Ti$_5$Ta (P-62m)
functional: LDA (VWN)
calculated electronic band gap: 0.00 eV

MgIn$_2$HfO$_6$ (R3), -3% [11-20] uniaxial strain
functional: DFT (r2SCAN)
remark: without LO-TO splitting
highest Γ-point phonon frequency: 680 cm-1

YAP (YAlO$_3$), +1.2% [100] uniaxial strain
functional: SevenNet-l3i5 (machine-learned potential)
strain energy: 1.000 meV atom⁻¹
uniaxial stress (tension positive): 2.547 GPa

TaV$_3$WRu (Imm2)
functional: DFT-LDA
remark: doubtful: it includes the strain energy of another functional's geometry
formation enthalpy: -0.17 eV atom⁻¹

PdAuZn10 (C2/m)
functional: DFT (r2SCAN)
crystallographic density D$_x$: 9.321 g/cm3
mean nearest-neighbor separation: 2.649 Å
a-axis lattice constant: 7.775 Å
unit-cell edge length b: 7.343 Å
c: 6.279 Å
angle between the a and c axes of the conventional cell: 107.9 degrees

KZrF$_5$ (Immm)
functional: DFT-LDA
formation enthalpy: -3.77 eV atom⁻¹

InAl$_3$N$_3$Sb (P3m1)
functional: LDA (VWN)
DOS within ~0.2 eV of E$_F$: 0.137 states/eV per atom

V4Ni (C2/m), -1.5% biaxial strain in the (001) plane
functional: DFT (PBEsol)
remark: without LO-TO splitting
highest Γ-point phonon frequency: 297 cm-1

Mg$_2$ZnCdHf$_2$O$_8$ (Imm2), keeping the Mg$_2$ZnCdPt$_2$O$_8$ lattice
functional: PBE0
lowest optical phonon frequency at Γ (imaginary shown as negative): 72.96 cm-1

AgPdH$_3$ (P6$_3$/mmc)
functional: DFT (PBEsol)
average volume per atom: 9.4 Å³/atom

quaternary Heusler CrFeCoGa
functional: DFT (PBEsol)
remark: doubtful
total magnetic moment per atom: 0.48 μB per atom
observed: saturation moment per atom 0.5175 μB (cubic quaternary Heusler, LiMgPdSn type, 8 K, magnetisation isotherm)

CaMgAsCl (R-3m), under 1.5 GPa pressure
functional: DFT-LDA
remark: doubtful: it relaxed to a cell whose proportions differ from the given one's by over 8%
calculated electronic band gap: 1.96 eV

Pt2CoAl3 (P4/mmm)
functional: r2SCAN+rVV10
average volume per atom: 13.2 Å³/atom

Cd$_3$ZnTe$_4$ (R3m)
functional: DD-RSH-CAM
calculated direct gap E$_g$,dir: 1.861 eV

ScAgS$_2$ (P-42$_1$m)
functional: hybrid DFT (HSE06)
calculated electronic band gap: 1.71 eV

Ba$_4$N$_2$HI (R-3m)
functional: PBE0+SOC
average volume per atom: 27.8 Å³/atom